Relaxed structures from a DFT study of interstitial Mo in As2Te3 (C2/m)

They can include metastable forms and reference structures, such as a clean host or a free molecule. Learned potentials proposed many of the starting structures, and made any amorphous part.

A periodic cell (As20MoTe30, charge -1, net moment 3 μB), relaxed in HSE06:
51
Lattice="-0.8559 0 9.9521 7.3066 -10.0542 0.0239 7.3066 10.0542 0.0239" pbc="T T T"
Te 5.388 -6.066 0.358
Te 5.48 -2.019 0.392
Te 12.764 0.06 0.356
Te 5.432 2.012 0.366
Te 5.277 6.03 0.438
As 10.016 -3.991 1.041
As 10.131 3.996 1.286
As 2.948 -2.068 1.462
As 2.917 1.885 1.475
As 10.386 -0.074 1.742
Te 7.446 4 2.61
Te 7.552 8.108 2.581
Te 7.554 0.018 2.7
Te 7.602 -7.995 2.793
Te 6.906 -3.933 2.82
Te 11.32 -1.949 3.414
Te 3.713 0.01 3.352
Te 10.96 2.024 3.443
Te 3.51 -4.013 3.494
Te 3.873 3.898 3.549
Mo 9.464 -3.925 3.558
As 1.213 -0.025 4.14
As 8.315 6.043 4.11
As 8.441 2.046 4.151
As 7.847 -2.089 4.34
As 8.753 -6.239 4.498
As 12.499 -0.014 5.692
As 5.49 -6.04 5.837
As 5.297 5.998 5.787
As 5.318 -2.023 5.889
As 5.225 2.037 5.877
Te 10.049 -3.942 6.366
Te 10.289 4.047 6.552
Te 2.809 -1.989 6.694
Te 10.072 -0.004 6.691
Te 2.781 1.931 6.761
Te 6.346 -8.13 7.247
Te 6.247 8.093 7.156
Te 6.4 -4.008 7.327
Te 6.287 -0.01 7.342
Te 6.273 4.055 7.299
As 10.857 2.05 8.512
As 3.726 -4.009 8.64
As 10.933 -1.8 8.625
As 3.553 -0.086 8.55
As 3.637 3.908 8.694
Te 8.343 -6.117 9.635
Te 8.37 -1.861 9.631
Te 8.386 2.057 9.578
Te 8.469 6.069 9.645
Te 1.082 -0.007 9.656

A periodic cell (As20MoTe30, charge +3, net moment 1 μB), relaxed in HSE06:
51
Lattice="-0.8559 0 9.9521 7.3066 -10.0542 0.0239 7.3066 10.0542 0.0239" pbc="T T T"
Te 8.401 -2.009 0.144
Te 5.701 6.121 0.229
Te 5.174 -2.013 0.327
Te 13.002 -0.086 0.26
Te 5.361 -5.968 0.407
Te 5.364 1.943 0.397
Mo 10.984 -2.013 0.703
As 2.824 1.859 1.344
As 2.716 -2.015 1.388
As 10.125 4.172 1.372
As 10.071 -4.305 1.557
As 10.071 0.28 1.561
Te 7.367 -8.119 2.667
Te 7.716 -3.938 2.749
Te 7.712 -0.087 2.747
Te 7.362 4.096 2.662
Te 7.322 8.045 2.801
Te 3.522 -3.945 3.257
Te 3.529 -0.078 3.255
Te 11.251 -2.01 3.436
Te 10.848 2.084 3.504
Te 3.547 3.951 3.476
As 8.368 -6.198 4.233
As 1.072 0.003 4.157
As 8.361 2.175 4.228
As 8.371 6.029 4.178
As 8.75 -2.012 4.319
As 12.577 0.047 5.835
As 5.267 5.991 5.804
As 5.597 -5.94 5.864
As 5.584 -2.013 5.916
As 5.583 1.917 5.856
Te 3.06 1.982 6.349
Te 10.38 4.046 6.364
Te 3.053 -2.015 6.52
Te 10.069 -4.116 6.56
Te 10.07 0.099 6.562
Te 6.391 -8.05 7.275
Te 6.387 4.026 7.263
Te 6.452 -3.949 7.515
Te 6.443 -0.068 7.507
Te 5.76 8.043 7.596
As 10.468 -2.009 8.139
As 3.56 -0.015 8.439
As 3.564 -4.013 8.45
As 11.103 2.033 8.781
As 3.799 3.997 8.751
Te 1.072 0.064 9.448
Te 8.374 5.962 9.47
Te 8.471 -6.004 9.636
Te 8.467 1.98 9.639

A periodic cell (As20MoTe30, charge +4), relaxed in HSE06:
51
Lattice="-0.8559 0 9.9521 7.3066 -10.0542 0.0239 7.3066 10.0542 0.0239" pbc="T T T"
Te 5.387 -2.012 0.29
Te 5.351 6.052 0.341
Te 5.383 -5.868 0.427
Te 12.662 -0.017 0.36
Te 5.385 1.849 0.432
As 2.812 -2.01 1.335
As 10.243 -4.287 1.365
As 10.248 0.264 1.362
As 2.812 1.841 1.383
As 10.117 4.19 1.402
Mo 9.01 -2.01 2.032
Te 7.365 -8.108 2.471
Te 7.367 4.086 2.468
Te 7.414 8.041 2.509
Te 7.331 -3.871 2.997
Te 7.33 -0.144 2.989
Te 10.779 1.952 3.332
Te 3.466 4.079 3.314
Te 3.444 -4.067 3.401
Te 3.444 0.044 3.405
Te 11.124 -2.015 3.562
As 8.267 -6.113 4.024
As 0.92 -0.002 4.045
As 8.274 2.091 4.019
As 8.229 6.032 4.069
As 9.205 -2.01 5.302
As 5.422 -2.009 5.737
As 5.361 -6.052 5.773
As 5.367 2.032 5.779
As 12.632 0.006 5.874
As 5.329 6.026 5.853
Te 2.925 -2.007 6.514
Te 2.894 2.065 6.595
Te 10.196 3.97 6.62
Te 10.099 -4.104 6.656
Te 10.098 0.085 6.657
Te 6.344 -4.03 7.239
Te 6.348 0.008 7.243
Te 6.276 -8.046 7.329
Te 6.279 4.023 7.337
Te 6.318 8.044 7.31
As 3.62 -3.909 8.495
As 3.621 -0.114 8.496
As 10.87 -2.01 8.653
As 10.949 2.327 8.701
As 3.639 3.706 8.681
Te 8.205 -2.018 9.361
Te 1.088 -0.054 9.54
Te 8.37 -6.051 9.6
Te 8.371 2.029 9.597
Te 8.393 6.085 9.561

A periodic cell (As20MoTe30, charge -2), relaxed in HSE06:
51
Lattice="-0.8559 0 9.9521 7.3066 -10.0542 0.0239 7.3066 10.0542 0.0239" pbc="T T T"
Te 5.54 -2.062 0.3
Te 12.782 0.094 0.343
Te 5.51 -5.894 0.452
Te 5.338 1.914 0.497
Te 4.942 6.156 0.52
As 9.724 -3.942 1.345
As 10.231 4.085 1.301
As 2.942 -2.142 1.366
As 10.338 0.288 1.434
As 2.823 1.733 1.473
Te 7.573 8.055 2.275
Te 7.404 4.03 2.428
Te 7.381 -8.04 2.62
Te 7.371 0.101 2.891
Te 6.749 -3.781 3.307
Te 10.909 2.063 3.416
Te 3.402 -4.024 3.483
Te 11.597 -2.19 3.467
Te 3.466 -0.018 3.472
Te 3.925 3.954 3.607
Mo 9.431 -3.876 3.821
As 0.901 -0.06 4.011
As 8.183 6.057 3.974
As 8.376 2.194 4.116
As 8.741 -6.254 4.331
As 8.434 -1.716 4.633
As 12.192 -0.538 5.437
As 6.106 -2.055 5.478
As 5.807 -6.046 5.868
As 5.211 2.101 5.946
As 5.271 5.848 5.881
Te 10.565 4.026 6.44
Te 3.016 -1.962 6.539
Te 9.78 -0.147 6.474
Te 10.03 -4.097 6.567
Te 2.704 2.003 6.821
Te 6.092 7.989 7.239
Te 6.586 -3.943 7.296
Te 6.422 0.157 7.396
Te 6.517 -8.059 7.495
Te 6.198 3.974 7.507
As 3.768 -3.816 8.293
As 10.647 -2.06 8.485
As 3.695 -0.203 8.487
As 11.366 2.239 8.664
As 3.438 3.792 8.817
Te 8.527 6.042 9.499
Te 8.188 -1.924 9.617
Te 1.115 -0.084 9.623
Te 8.506 2.058 9.633
Te 8.19 -6.069 9.764

A periodic cell (As20MoTe30, charge -3, net moment 1 μB), relaxed in HSE06:
51
Lattice="-0.8559 0 9.9521 7.3066 -10.0542 0.0239 7.3066 10.0542 0.0239" pbc="T T T"
Te 5.592 -2.044 0.242
Te 5.587 2.098 0.298
Te 5.374 -5.96 0.388
Te 5.123 6.001 0.558
Te 11.893 0.006 0.831
As 9.315 0.296 1.262
As 2.857 -1.926 1.367
As 10.181 4.264 1.353
As 2.771 1.88 1.453
Mo 8 -1.94 1.588
As 9.342 -4.14 1.904
Te 7.588 8.069 2.352
Te 7.655 -8.003 2.684
Te 7.331 3.993 2.814
Te 7.02 -4.057 3.059
Te 6.62 -0.036 3.058
Te 3.439 -4.107 3.377
Te 3.378 -0.067 3.491
Te 11.82 1.979 3.465
Te 11.78 -1.985 3.638
As 9.289 1.09 3.603
Te 4.048 4.093 3.607
As 9.223 -1.419 3.868
As 0.825 -0.062 4.088
As 8.199 6.04 4.068
As 9.137 -6.03 5.076
As 5.22 2.423 5.436
As 5.292 -6.348 5.659
As 5.091 6.255 5.655
As 5.611 -2.142 5.796
As 12.522 -0.092 5.78
Te 3.1 -2.146 6.402
Te 2.799 2.021 6.478
Te 9.875 -3.931 6.568
Te 10.11 3.902 6.622
Te 10.047 0.078 6.682
Te 6.412 0.041 7.105
Te 6.26 4.113 7.157
Te 6.397 -4.263 7.284
Te 6.183 8.021 7.305
Te 6.282 -8.073 7.358
As 3.72 -4.144 8.349
As 4.163 0.048 8.603
As 10.676 1.997 8.563
As 3.553 4.121 8.765
As 10.687 -2.028 8.986
Te 8.079 -2.189 9.074
Te 8.051 2.196 9.268
Te 8.462 6.057 9.542
Te 1.233 0.034 9.598
Te 8.21 -5.997 9.814

A periodic cell (As20MoTe30, charge +6), relaxed in DD-RSH-CAM with forces of up to 0.12 eV/Å left:
51
Lattice="-0.8559 0 9.9521 7.3066 -10.0542 0.0239 7.3066 10.0542 0.0239" pbc="T T T"
Te 5.338 -2.004 0.343
Te 5.377 -5.915 0.375
Te 12.883 -0.024 0.404
Te 5.362 1.899 0.371
Te 5.563 6.04 0.369
Mo 11.058 -2.021 0.753
As 2.756 -2.019 1.419
As 2.828 1.85 1.398
As 10.141 4.177 1.415
As 10.025 -4.338 1.505
As 10.066 0.318 1.501
Te 7.402 -8.073 2.707
Te 7.401 4.04 2.687
Te 7.437 8.035 2.686
Te 7.714 -0.035 2.849
Te 7.698 -3.978 2.871
Te 3.551 -4.034 3.378
Te 11.356 -2.008 3.43
Te 3.546 0.005 3.373
Te 3.643 4.066 3.432
Te 10.945 1.977 3.466
As 1.049 -0.013 4.188
As 8.356 6.03 4.205
As 8.443 -6.175 4.32
As 8.86 -2.005 4.339
As 8.434 2.146 4.304
As 5.413 -6.022 5.745
As 5.385 -2.012 5.707
As 5.37 2.008 5.724
As 12.719 0.024 5.888
As 5.401 6.004 5.863
Te 10.157 -4.086 6.546
Te 2.908 -2.014 6.501
Te 10.171 0.072 6.55
Te 2.848 2.087 6.5
Te 10.191 3.948 6.531
Te 6.353 -4 7.239
Te 6.328 -0.004 7.219
Te 6.331 -7.98 7.334
Te 6.306 3.945 7.327
Te 5.935 8.042 7.667
As 10.64 -2.01 8.155
As 3.624 -3.931 8.526
As 3.612 -0.092 8.52
As 10.958 2.213 8.623
As 3.628 3.825 8.605
Te 8.349 -6.059 9.616
Te 7.909 -1.982 9.581
Te 1.065 -0.011 9.587
Te 8.373 2.031 9.612
Te 8.379 6.027 9.596

A periodic cell (As20MoTe30, charge +5, net moment 1 μB), relaxed in DD-RSH-CAM with forces of up to 0.13 eV/Å left:
51
Lattice="-0.8559 0 9.9521 7.3066 -10.0542 0.0239 7.3066 10.0542 0.0239" pbc="T T T"
Te 5.32 -2.008 0.229
Te 5.36 -5.913 0.359
Te 12.922 0.033 0.416
Te 5.356 1.889 0.361
Te 5.611 5.999 0.381
Mo 11.091 -2.015 0.806
As 2.787 -2.021 1.382
As 2.816 1.873 1.366
As 10.124 4.162 1.381
As 10.009 -4.304 1.565
As 10.021 0.279 1.562
Te 7.433 -8.079 2.75
Te 7.425 4.054 2.732
Te 7.49 8.041 2.746
Te 7.712 -3.951 2.924
Te 7.713 -0.063 2.914
Te 3.6 -4.024 3.294
Te 3.603 -0.005 3.292
Te 3.655 4.068 3.434
Te 11.366 -2.008 3.503
Te 10.953 1.971 3.453
As 1.133 -0.013 4.22
As 8.435 6.036 4.237
As 8.489 -6.216 4.376
As 8.871 -2.006 4.418
As 8.476 2.191 4.36
As 5.245 -2.012 5.62
As 5.318 -6.081 5.715
As 5.304 2.061 5.706
As 12.739 0.009 5.912
As 5.428 6.024 5.884
Te 2.791 -2.014 6.511
Te 2.787 2.125 6.459
Te 10.106 3.908 6.484
Te 10.181 -4.071 6.584
Te 10.184 0.06 6.586
Te 6.262 -4.004 7.122
Te 6.256 -0.012 7.112
Te 6.332 -7.973 7.341
Te 6.32 3.947 7.336
Te 5.997 8.043 7.647
As 10.637 -2.006 8.193
As 3.56 -3.97 8.476
As 3.557 -0.055 8.476
As 10.993 2.091 8.731
As 3.672 3.931 8.707
Te 8.007 -2.007 9.399
Te 8.367 -5.98 9.633
Te 1.047 0.026 9.556
Te 8.379 1.954 9.63
Te 8.351 5.998 9.568

A periodic cell (As20MoTe30, charge +4, net moment 2 μB), relaxed in DD-RSH-CAM:
51
Lattice="-0.8559 0 9.9521 7.3066 -10.0542 0.0239 7.3066 10.0542 0.0239" pbc="T T T"
Te 5.357 -2.018 0.255
Te 5.397 1.923 0.333
Te 5.734 6.075 0.325
Te 5.42 -5.925 0.38
Te 12.914 0.093 0.526
Mo 11.109 -2.035 0.789
As 2.819 -2.069 1.412
As 2.872 1.854 1.373
As 10.152 4.117 1.35
As 10.164 0.332 1.5
As 9.944 -4.269 1.604
Te 7.422 4.061 2.598
Te 7.704 -0.01 2.79
Te 7.525 8.052 2.777
Te 7.569 -8.13 2.912
Te 7.721 -3.824 2.906
Te 3.588 -4.053 3.337
Te 3.755 -0.056 3.278
Te 3.806 4.089 3.334
Te 11.356 -1.947 3.537
Te 10.9 2.031 3.473
As 8.379 2.151 4.23
As 8.4 5.983 4.196
As 1.32 -0.073 4.293
As 8.835 -1.915 4.37
As 8.761 -6.358 4.503
As 5.234 -2.018 5.638
As 5.129 2.074 5.619
As 5.48 -6.036 5.756
As 12.681 0.044 5.823
As 5.22 6.023 5.764
Te 2.61 2.109 6.428
Te 2.78 -2.057 6.55
Te 10.277 3.925 6.5
Te 10.007 -4.027 6.637
Te 10.156 0.15 6.596
Te 6.183 0.059 7.053
Te 6.336 -3.956 7.195
Te 6.202 3.956 7.207
Te 6.387 -8.011 7.346
Te 5.947 8.039 7.474
As 10.57 -1.941 8.172
As 3.624 -4.043 8.491
As 3.543 -0.144 8.508
As 11.069 2.116 8.679
As 3.768 4.063 8.804
Te 7.97 -1.824 9.392
Te 8.404 5.987 9.539
Te 1.044 -0.013 9.604
Te 8.447 1.991 9.588
Te 8.395 -5.985 9.707

A periodic cell (As20MoTe30, charge +3, net moment 3 μB), relaxed in DD-RSH-CAM:
51
Lattice="-0.8559 0 9.9521 7.3066 -10.0542 0.0239 7.3066 10.0542 0.0239" pbc="T T T"
Te 5.339 -2.012 0.231
Te 5.362 -5.932 0.371
Te 5.365 1.909 0.367
Te 12.893 0.084 0.512
Te 5.594 5.953 0.476
Mo 11.084 -2.014 0.819
As 2.832 -2.013 1.419
As 2.817 1.902 1.363
As 10.119 4.128 1.385
As 10.039 -4.32 1.535
As 10.043 0.296 1.534
Te 7.439 4.057 2.75
Te 7.502 8.043 2.749
Te 7.447 -8.078 2.764
Te 7.682 -3.939 2.865
Te 7.675 -0.087 2.857
Te 3.629 -4.03 3.324
Te 3.635 0.003 3.326
Te 10.933 1.982 3.432
Te 3.64 4.053 3.407
Te 11.339 -2.009 3.557
As 1.16 -0.011 4.221
As 8.46 6.038 4.241
As 8.478 -6.158 4.328
As 8.461 2.13 4.313
As 8.823 -2.009 4.38
As 5.35 -6.082 5.748
As 5.178 -2.013 5.659
As 5.336 2.057 5.737
As 12.677 0.009 5.84
As 5.359 6.028 5.81
Te 2.833 2.133 6.466
Te 10.149 3.896 6.49
Te 10.127 -4.069 6.63
Te 2.71 -2.014 6.569
Te 10.136 0.055 6.626
Te 6.238 -3.987 7.162
Te 6.234 -0.034 7.154
Te 6.34 -8.008 7.343
Te 6.331 3.982 7.329
Te 6.14 8.042 7.41
As 10.661 -2.007 8.206
As 3.54 -3.994 8.488
As 3.541 -0.034 8.488
As 11.035 2.059 8.732
As 3.729 3.972 8.705
Te 7.988 -2.005 9.313
Te 8.394 -6.012 9.62
Te 1.035 0.012 9.578
Te 8.394 1.986 9.618
Te 8.341 6.019 9.599

A periodic cell (As20MoTe30, charge +2, net moment 2 μB), relaxed in DD-RSH-CAM:
51
Lattice="-0.8559 0 9.9521 7.3066 -10.0542 0.0239 7.3066 10.0542 0.0239" pbc="T T T"
Te 5.271 -2.033 0.221
Te 5.347 -5.967 0.333
Te 5.345 1.902 0.324
Te 12.86 0.063 0.492
Te 5.555 5.936 0.454
Mo 10.987 -2.034 0.769
As 2.779 -2.033 1.379
As 2.808 1.891 1.37
As 10.115 4.098 1.392
As 10.014 -4.344 1.52
As 10.036 0.286 1.52
Te 7.712 -3.947 2.843
Te 7.711 -0.116 2.821
Te 7.494 4.034 2.829
Te 7.528 8.027 2.839
Te 7.505 -8.095 2.853
Te 3.685 -4.033 3.257
Te 3.696 -0.032 3.256
Te 10.946 1.986 3.411
Te 3.66 4.015 3.367
Te 11.383 -2.029 3.521
As 1.283 -0.043 4.279
As 8.573 6.031 4.293
As 8.549 -6.173 4.375
As 8.842 -2.026 4.359
As 8.515 2.1 4.354
As 5.223 -2.033 5.73
As 12.658 -0.015 5.727
As 5.338 6.008 5.698
As 5.388 -6.054 5.787
As 5.357 1.993 5.77
Te 2.844 2.086 6.446
Te 2.694 -2.035 6.486
Te 10.179 3.904 6.469
Te 10.147 -3.999 6.688
Te 10.159 -0.053 6.684
Te 6.469 8.018 7.051
Te 6.328 -8.047 7.302
Te 6.255 -3.971 7.271
Te 6.244 -0.082 7.257
Te 6.309 3.98 7.285
As 10.975 -2.026 8.308
As 3.505 -4.066 8.504
As 3.5 -0.006 8.504
As 3.703 4.019 8.645
As 11.012 1.975 8.667
Te 8.358 -6.035 9.609
Te 0.977 0.015 9.58
Te 8.366 1.965 9.606
Te 8.289 5.976 9.6
Te 7.711 -2.019 9.741

A periodic cell (As20MoTe30, charge +1, net moment 1 μB), relaxed in DD-RSH-CAM:
51
Lattice="-0.8559 0 9.9521 7.3066 -10.0542 0.0239 7.3066 10.0542 0.0239" pbc="T T T"
Te 5.412 -6.051 0.344
Te 5.419 -2.014 0.39
Te 12.746 0.066 0.366
Te 5.412 1.979 0.367
Te 5.358 6.028 0.385
As 10.129 -3.953 1.077
As 2.897 -2.074 1.432
As 10.192 4.02 1.395
As 10.268 0.046 1.533
As 2.872 1.883 1.469
Te 7.478 8.041 2.647
Te 7.058 -3.88 2.683
Te 7.513 0.043 2.712
Te 7.484 4.003 2.675
Te 7.581 -7.968 2.801
Te 3.649 -0.002 3.381
Te 10.965 1.995 3.437
Te 3.584 -4.021 3.455
Te 11.3 -1.883 3.478
Mo 9.579 -3.909 3.575
Te 3.915 3.875 3.573
As 1.138 -0.028 4.177
As 8.46 2.031 4.214
As 8.38 6.037 4.193
As 7.869 -2.072 4.324
As 8.774 -6.216 4.508
As 5.397 -6.053 5.784
As 5.263 -2.003 5.811
As 12.628 -0.031 5.753
As 5.21 2.04 5.834
As 5.351 5.998 5.779
Te 10.101 -3.964 6.382
Te 10.146 -0.02 6.642
Te 10.203 4.029 6.565
Te 2.754 -2.007 6.668
Te 2.756 1.939 6.758
Te 6.326 -4.004 7.247
Te 6.311 -8.061 7.302
Te 6.259 -0.039 7.332
Te 6.243 4.01 7.338
Te 6.26 8.045 7.286
As 10.891 2.055 8.532
As 3.675 -4.018 8.585
As 10.957 -1.83 8.575
As 3.553 -0.067 8.552
As 3.62 3.888 8.643
Te 8.37 -1.91 9.576
Te 8.394 2.009 9.648
Te 8.357 -6.033 9.662
Te 1.05 -0.012 9.651
Te 8.44 6.01 9.654

A periodic cell (As20MoTe30, net moment 2 μB), relaxed in DD-RSH-CAM:
51
Lattice="-0.8559 0 9.9521 7.3066 -10.0542 0.0239 7.3066 10.0542 0.0239" pbc="T T T"
Te 5.417 -6.06 0.341
Te 5.508 -2.008 0.358
Te 12.763 0.064 0.36
Te 5.439 1.995 0.368
Te 5.253 6.045 0.444
As 10.022 -3.956 1.091
As 10.178 4.007 1.318
As 2.967 -2.078 1.455
As 2.912 1.869 1.478
As 10.343 0.009 1.664
Te 7.472 4.006 2.637
Te 7.595 8.094 2.603
Te 7.542 0.046 2.707
Te 7.613 -8.003 2.816
Te 6.95 -3.919 2.788
Te 11.39 -1.935 3.417
Te 3.736 0.004 3.374
Te 10.973 2.025 3.45
Te 3.564 -4.021 3.491
Mo 9.507 -3.907 3.604
Te 3.911 3.901 3.588
As 1.235 -0.026 4.196
As 8.454 2.052 4.204
As 8.359 6.043 4.162
As 7.874 -2.058 4.338
As 8.758 -6.231 4.517
As 12.467 -0.103 5.627
As 5.463 -6.06 5.787
As 5.325 -2.004 5.814
As 5.15 2.076 5.839
As 5.259 5.986 5.756
Te 10.021 -3.951 6.412
Te 10.255 4.032 6.551
Te 2.802 -1.999 6.672
Te 10.048 -0.017 6.674
Te 2.699 1.945 6.777
Te 6.305 -8.125 7.233
Te 6.194 8.056 7.199
Te 6.381 -4.007 7.265
Te 6.28 -0.001 7.309
Te 6.199 4.036 7.331
As 3.583 -0.09 8.547
As 10.905 2.038 8.508
As 3.731 -4.002 8.583
As 10.909 -1.821 8.594
As 3.598 3.908 8.678
Te 8.333 -1.879 9.603
Te 8.403 2.011 9.631
Te 8.481 6.05 9.638
Te 8.331 -6.064 9.686
Te 1.086 -0.021 9.668

A periodic cell (As20MoTe30, charge -1, net moment 1 μB), relaxed in DD-RSH-CAM:
51
Lattice="-0.8559 0 9.9521 7.3066 -10.0542 0.0239 7.3066 10.0542 0.0239" pbc="T T T"
Te 5.407 -6.06 0.325
Te 12.782 0.048 0.338
Te 5.537 -1.996 0.362
Te 5.424 2.016 0.366
Te 5.178 6.042 0.5
As 9.953 -4.024 1.161
As 10.172 4.005 1.282
As 2.885 1.858 1.419
As 2.994 -2.083 1.469
As 10.356 0.03 1.643
Te 7.618 8.117 2.591
Te 7.471 4.016 2.658
Te 7.597 -8.011 2.785
Te 6.946 -3.86 2.825
Te 7.566 0.049 2.754
Te 11.438 -1.968 3.391
Te 3.737 0.042 3.356
Te 11.007 2.046 3.442
Te 3.565 -4.019 3.518
Mo 9.508 -3.878 3.641
Te 3.932 3.928 3.625
As 1.244 -0.004 4.18
As 8.488 2.079 4.21
As 8.351 6.057 4.159
As 8.737 -6.196 4.447
As 7.89 -2.045 4.401
As 12.255 -0.224 5.434
As 5.338 -2.005 5.83
As 5.15 2.123 5.83
As 5.265 5.976 5.788
As 5.577 -6.098 5.852
Te 10.017 -3.942 6.439
Te 10.337 4.03 6.535
Te 2.812 -1.972 6.669
Te 9.948 -0.029 6.691
Te 2.707 1.974 6.776
Te 6.175 8.127 7.115
Te 6.349 -8.161 7.301
Te 6.412 -3.981 7.305
Te 6.281 0 7.312
Te 6.196 4.038 7.369
As 3.626 -0.083 8.549
As 10.978 1.995 8.47
As 3.753 -4.018 8.571
As 10.903 -1.867 8.595
As 3.521 3.896 8.672
Te 8.227 -6.127 9.596
Te 8.423 1.998 9.638
Te 8.476 6.068 9.621
Te 8.339 -1.912 9.674
Te 1.101 -0.04 9.668

A periodic cell (As20MoTe30, charge +4), relaxed in DD-RSH-CAM:
51
Lattice="-0.8559 0 9.9521 7.3066 -10.0542 0.0239 7.3066 10.0542 0.0239" pbc="T T T"
Te 5.303 -2.013 0.231
Te 13.006 -0.075 0.328
Te 5.696 6.111 0.294
Te 5.386 -5.93 0.38
Te 5.388 1.908 0.378
Mo 11.088 -2.011 0.833
As 2.786 -2.012 1.383
As 2.824 1.905 1.361
As 10.128 4.123 1.382
As 9.985 -4.237 1.593
As 9.977 0.212 1.584
Te 7.447 -8.105 2.708
Te 7.439 4.085 2.694
Te 7.488 8.045 2.824
Te 7.708 -3.894 2.946
Te 7.7 -0.124 2.946
Te 3.62 -4.011 3.264
Te 3.627 -0.016 3.269
Te 10.937 1.971 3.429
Te 3.637 4.054 3.412
Te 11.37 -2.004 3.498
As 1.179 0.019 4.231
As 8.479 6.009 4.25
As 8.479 -6.233 4.317
As 8.47 2.211 4.305
As 8.871 -2.008 4.503
As 5.219 -2.012 5.614
As 5.284 -6.086 5.716
As 5.28 2.062 5.712
As 12.701 0.011 5.909
As 5.393 6.02 5.886
Te 2.77 -2.012 6.532
Te 2.765 2.12 6.452
Te 10.073 3.911 6.472
Te 10.156 -4.095 6.571
Te 10.155 0.079 6.571
Te 6.279 -4.006 7.081
Te 6.28 -0.017 7.079
Te 6.319 -7.977 7.316
Te 6.318 3.951 7.313
Te 5.91 8.044 7.686
As 10.534 -2.007 8.194
As 3.56 -3.99 8.462
As 3.559 -0.033 8.464
As 11.06 2.041 8.829
As 3.749 3.989 8.803
Te 7.955 -2.021 9.482
Te 1.065 0.054 9.519
Te 8.373 5.978 9.543
Te 8.406 1.915 9.646
Te 8.406 -5.938 9.655

A periodic cell (As20MoTe30, charge +4, net moment 2 μB), relaxed in DD-RSH-CAM with forces of up to 0.11 eV/Å left:
51
Lattice="-0.8559 0 9.9521 7.3066 -10.0542 0.0239 7.3066 10.0542 0.0239" pbc="T T T"
Te 5.301 -2.012 0.21
Te 5.373 -5.922 0.364
Te 12.978 -0.004 0.399
Te 5.374 1.899 0.362
Te 5.672 6.039 0.369
Mo 11.085 -2.013 0.792
As 2.827 1.898 1.35
As 2.789 -2.013 1.394
As 10.131 4.134 1.368
As 10.005 -4.29 1.567
As 10.008 0.266 1.563
Te 7.451 4.062 2.748
Te 7.457 -8.084 2.759
Te 7.512 8.043 2.784
Te 7.75 -3.919 2.931
Te 7.75 -0.105 2.923
Te 3.637 -4.014 3.275
Te 3.642 -0.012 3.28
Te 10.969 1.99 3.409
Te 3.67 4.043 3.388
Te 11.437 -2.009 3.512
As 1.189 0.004 4.229
As 8.491 6.023 4.249
As 8.519 2.199 4.348
As 8.529 -6.223 4.359
As 8.952 -2.01 4.46
As 5.21 -2.011 5.615
As 5.3 -6.077 5.71
As 5.293 2.052 5.703
As 12.65 0.014 5.886
As 5.34 6.02 5.858
Te 2.78 2.119 6.434
Te 2.761 -2.013 6.532
Te 10.089 3.91 6.454
Te 10.101 -4.099 6.603
Te 10.103 0.084 6.604
Te 6.249 -4.003 7.115
Te 6.246 -0.019 7.112
Te 6.303 -7.984 7.323
Te 6.299 3.96 7.315
Te 5.879 8.043 7.629
As 10.511 -2.008 8.191
As 3.537 -3.99 8.458
As 3.536 -0.034 8.459
As 11.065 2.03 8.797
As 3.758 3.998 8.772
Te 7.887 -2.01 9.492
Te 1.043 0.035 9.538
Te 8.399 1.951 9.646
Te 8.35 5.998 9.558
Te 8.398 -5.976 9.652

A periodic cell (As20MoTe30, charge +2), relaxed in DD-RSH-CAM:
51
Lattice="-0.8559 0 9.9521 7.3066 -10.0542 0.0239 7.3066 10.0542 0.0239" pbc="T T T"
Te 5.356 -2.015 0.181
Te 5.319 -5.95 0.316
Te 5.326 1.929 0.322
Te 12.88 0.115 0.606
Te 5.579 5.919 0.578
Mo 11.032 -2.013 0.801
As 2.765 1.988 1.329
As 10.073 4.057 1.354
As 9.913 -4.186 1.51
As 2.821 -2.007 1.469
As 9.911 0.157 1.493
Te 7.659 8.045 2.885
Te 7.558 -8.011 2.968
Te 7.712 -3.896 3.016
Te 7.713 -0.124 3.014
Te 7.552 3.988 2.961
Te 11.09 1.83 3.219
Te 3.782 4.193 3.212
Te 3.751 -4.076 3.269
Te 3.758 0.048 3.277
Te 11.431 -2.006 3.565
As 1.375 0.027 4.365
As 8.675 6.006 4.387
As 8.724 -6.122 4.466
As 8.942 -2.005 4.518
As 8.723 2.098 4.451
As 5.157 -6.105 5.64
As 5.028 -2.002 5.583
As 5.17 2.068 5.646
As 5.191 6.025 5.636
As 12.506 0.017 5.671
Te 2.698 2.117 6.442
Te 2.576 -2.011 6.534
Te 9.993 3.909 6.472
Te 10.03 -3.963 6.801
Te 10.029 -0.057 6.786
Te 6.122 -4.02 7.04
Te 6.29 8.04 7.027
Te 6.134 -0.01 7.057
Te 6.219 -8.009 7.264
Te 6.221 3.984 7.257
As 10.989 -2.003 8.37
As 3.495 -3.991 8.521
As 3.511 -0.027 8.542
As 11.044 1.935 8.732
As 3.748 4.105 8.701
Te 8.1 -2.047 9.098
Te 8.326 -5.943 9.622
Te 0.987 0.03 9.617
Te 8.32 1.921 9.616
Te 8.285 6.009 9.641
